Calculated properties

According to r2SCAN+rVV10, CoPt3GeSi3 in Pm (+2% biaxial strain in the (010) plane) has an atomic volume of 14.6 Å³/atom.
According to PET-MAD-S 1.6+D3(BJ) (machine-learned potential), Bi8Te9 in R-3m (+2.25% uniaxial strain along [11-20]) has an atomic volume of 35.0 Å³/atom. Measurements on unstrained Bi8Te9 (R-3m) find a volume of 34.02 Å³/atom (diffraction).
According to revPBE, LaScHf2O7 in C2/c (C2 configuration, 33% heteroatomic pairs) has an atomic volume of 16.9 Å³/atom.
At the SevenNet-0 (machine-learned potential) level, TiSiC2 in P63mc shows an atomic volume of 11.6 Å³/atom.
According to AM05, Tl2Na3Ag3Se4 in Cm has an atomic volume of 26.6 Å³/atom.
According to SevenNet-0 (machine-learned potential), strontium cerate (SrCeO3) in P3m1 ((0001) in-plane biaxial strain of -1.5%) has an atomic volume of 15.5 Å³/atom.
According to PBEsol, cristobalite-type boron phosphate has an atomic volume of 10.6 Å³/atom. Measurements on it find a volume of 10.38 Å³/atom (diffraction).
At the PBE level, rhombohedral vanadium sesquioxide (-1% uniaxial deformation along [1-100]) shows an atomic volume of 9.8 Å³/atom. Experimentally, unstrained V2O3 (R-3c) has a volume of 9.86 Å³/atom (diffraction).
At the PW91 level, Li2Pd in R3m shows an atomic volume of 15.8 Å³/atom. Experimentally, Li2Pd (P6/mmm) has a volume of 14.09 Å³/atom (diffraction).
According to PBEsol, Cd5S4Te in I4/m has an atomic volume of 21.1 Å³/atom.
According to MACE-MPA-0 (machine-learned potential), lutetium niobate (LuNbO4) in P2/c has an atomic volume of 12.1 Å³/atom.
According to Stillinger-Weber (force field), CdZn3Se2Te2 in Pm ((001) in-plane biaxial strain of +2.4%) has an atomic volume of 27.5 Å³/atom.